We ran rVV10 on WTiO5 (I4mm) and found that its volume per atom is 17.9 A^3/atom. When an ultrathin sheet of BN (boron nitride) (in-plane εxx = εyy = +0.75%) is calculated with HSE06@PBE, the computed lowest direct band-gap energy E_dir is 6.069 eV. When cubic vacancy-ordered double perovskite rubidium hexaiodotellurate(IV) is calculated with PBE, the computed lowest direct band-gap energy E_dir is 1.641 eV. We ran r2SCAN on SrCu3Mn4O12 (Im-3) and found that its magnetization M is 0.75 Bohr magnetons per atom. We ran HSE06@PBE on Zn2Cl3Br (P3m1) and found that its computed band gap is 4.43 eV. We ran PBEsol on PtCo3Si4 (R3) and found that its formation energy per atom is -0.62 eV atom⁻¹. When GaAl3O6 (R-3) (R-3 order with 50% unlike pairs) is calculated with PBE0@PBE, the computed band gap is 7.46 eV. When GaAl3O6 (alloy, R-3c) is measured, the band gap is 7.88 eV (film, XPS energy-loss onset). When rock-salt CaO (Fm-3m) (+2% biaxial strain in the (001) plane) is calculated with PBE, the ΔE vs. the undeformed cell is 6.973 meV atom⁻¹ and the avg. in-plane stress (+ = tension) is 3.980 GPa. We ran rSCAN on InGaO3 (P63/mmc) and found that its volume per atom is 11.6 A^3/atom. When it is measured, the volume is 11.42 Å³/atom (diffraction). When ScInAl2As4 (P3m1) (+1.5% biaxial strain in the (0001) plane) is calculated with HSE06, the computed band gap is 1.48 eV. When NbTa2HfC4 (R3m) is calculated with PBEsol, the density of states within about 0.2 eV of the Fermi energy is 0.290 states/eV per atom. We ran PBEsol on AlScSb2 (P4/mmm) (remark: without LO-TO splitting) and found that its highest-frequency Γ mode without LO–TO splitting is 239 cm⁻¹.